Computed values

| formula | space group | theory | remark | result | experiment |
|---|---|---|---|---|---|
| ThCr2Si2-type Co2TlS2 | I4/mmm | DFT (PBE) | - | net moment 0.35 μB/atom | net moment 0.328 μB/atom (from the saturation magnetisation) |
| ordered TaAs<sub>0.5</sub>P<sub>0.5</sub> | Imm2 | MACE-MPA-0 (machine-learned potential) | without LO-TO splitting | top optical phonon 340 cm-1 | - |